1. Mo₂AlKO₈ (P3̄m1), at 6 GPa: GW (G0W0 from PBE) calculated band-gap energy 6.39 eV
2. Sn₂Rb₂O₅ (P4/mmm), +2.4% uniaxial strain along [100]: LAK density of states within about 0.2 eV of the Fermi energy 0.048 states/eV per atom
3. rutile MgF2 (P42/mnm), -0.8% uniaxial strain along [110]: DFT-HSE06 calculated band-gap energy 9.18 eV; vs experiment: unstrained MgF2 (P42/mnm): band gap = 12.0 eV
4. Hf₃N₂ (R3m), +1.6% biaxial strain in the (10-10) plane, other dimensions held: CHGNet 0.3.0 (machine-learned potential) energy relative to the unstrained structure 8.485 meV/atom, mean biaxial stress (tension positive) 5.579 GPa
5. Ta₃Si₃C₅ (Cm), +3% biaxial strain in the (001) plane: PW91 density of states within about 0.4 eV of the Fermi energy 0.225 states/eV per atom
6. MoTaSSe₃ (P3m1): PBE+D3(BJ) density of states within about 0.2 eV of the Fermi energy 0.444 states/eV per atom, intraband plasma frequency ω_p (isotropic average) 1.955 eV, intraband plasma frequency ω_p (E ∥ ab) 2.347 eV, unscreened plasma frequency along c 0.672 eV, ⟨ρλ⟩ (orientational average) 31.57 10⁻¹⁶ Ω m², in-plane ρ_0 × λ (⊥ c) 21.82 10⁻¹⁶ Ω m²
7. beta-quartz SiO₂, +1.5% biaxial strain in the (11-20) plane: DFT-HSE06 calculated direct band gap 7.303 eV; vs experiment: unstrained SiO2 (P42/mnm): optical gap = 8.75 eV (single crystal, 290 K, optical absorption threshold)
8. PtCo₄Fe₃ (I4/mmm): EAM (force field) (remark: doubtful: it relaxed to a cell whose proportions differ from the given one's by over 8%) lowest zone-center optical phonon frequency (negative if imaginary) 123.3 1/cm